Simulation summary

We ran PBE on trigonal ordered Mg0.5Cd0.5S (P3m1, no. 156) (at the lattice parameters of MgCdSe2) and found that its mean distance to the nearest neighbour is 2.617 Å and its mean distance from the S site to its 4 nearest neighbours is 2.641 Å.
We ran PW91 on monoclinic ordered Mg0.25Zn0.75O (Pm, no. 6) and found that its theoretical band gap is 1.36 eV. Measurements on Mg0.25Zn0.75O (alloy, P63mc) find a band gap of 3.83 eV (film, optical absorption).
We ran rev-vdW-DF2 on TaB (Fm-3m) (on the lattice of TaC) and found that its density of states within about 0.2 eV of the Fermi level is 0.173 states/eV per atom and its mean Fermi velocity is 6.733 10⁵ m/s.
When ilmenite-type ZnGeO3 (R-3, no. 148) is calculated with PBEsol, the theoretical band gap is 2.33 eV.
We ran PBE on KBBF (Be2KBO3F2) ((0001) plane strained biaxially by -2.25%, remaining dimensions unchanged) and found that its mean distance to the nearest neighbour is 1.598 Å, its shortest distance from Be to its first shell of neighbours is 1.544 Å and its longest distance from Be to its first shell of neighbours is 1.615 Å.
When trigonal gallium aluminum nitride (Ga2AlN3) (P3m1, no. 156) is calculated with PBE, the mean electron mass is 0.19 m_e.
When FeCoC2 (Pmc21) is calculated with PBE, the volume is 8.2 Å³/atom.
We ran PBEsol on rhombohedral yttrium aluminum oxide (YAlO3) (R-3c, no. 167) and found that its energy of formation is -3.38 eV/atom. When YAlO3 (perovskite, Pnma) is measured, the formation enthalpy is -1813.4 kJ/mol, or -3.7589 eV/atom (298 K).